Calculated properties

* ZrTiSiGe [Pm], neutral Ti vacancy (site 4 of 4), 32-atom cell, from the pure elements: PET-OMat-S (machine-learned potential) formation energy 2.38 eV
* HfZrNbN3 [P3m1]: DFT (r2SCAN) ΔH_f -1.66 eV atom⁻¹
* lead selenide [Cmcm]: r²SCAN+rVV10 ΔH_f -0.66 eV atom⁻¹ [experiment: PbSe (Fm-3m): formation enthalpy = -102.9 kJ/mol (298 K)]
* tin nitride [P31c], neutral Sn vacancy (V_Sn) (site 1 of 2), 28-atom host supercell: DFT (PBEsol) largest single-site spin moment (m_max) 0.877 μ_B
* CoNiI₄ [C2/m], two-dimensional structure, thickness 1 layer: rev-vdW-DF2 ΔH_f -0.30 eV atom⁻¹
* silica [Pna2₁], (010) surface, film thickness 10.6 Å: hybrid DFT (HSE06) E_vac − E_VBM 9.23 eV [experiment: SiO2 (amorphous): ionisation energy = 9.4 eV]
* wurtzite AlN [P63mc], (11-20) surface, 7.8 Å film: DFT (PBE) E_vac − E_VBM 5.66 eV [experiment: AlN (P63mc): ionisation energy = 9.5 eV (air-exposed epitaxial film, unchanged after sputter and anneal, synchrotron ARUPS)]
* GeSb₂S₂Te₂ [R3m], neutral Sb-on-S antisite defect (Sb_S) (6-fold site), 28-atom host supercell: rVV10 calculated maximum gap around the Fermi energy 0.349 eV, calculated gap between the highest occupied and lowest unoccupied levels 0.000 eV
* tungsten: DFT (PBE) volume per atom 16.0 Å^3/atom [experiment: volume = 15.85 Å³/atom (298 K, diffraction)]
* perovskite BaZrS3 [Pnma], (100) surface, 10.6 Å film: HSE06@PBE calculated VBM–CBM gap 2.11 eV [experiment: bulk BaZrS3 (orthorhombic perovskite, Pnma): band gap = 1.96 eV (single crystal, 80 K, photoluminescence)]
* Cu₃In₂AlO₆ [C2/m]: MACE-MPA-0 (machine-learned potential) arithmetic mean of the Voigt and Reuss shear moduli 47.89 GPa, Hill-averaged Young's modulus 128.1 GPa
* cubic lutetium dihydride, neutral H self-interstitial (Hᵢ), 24-atom host supercell, H-rich regime: DFT (PBEsol) formation energy -0.35 eV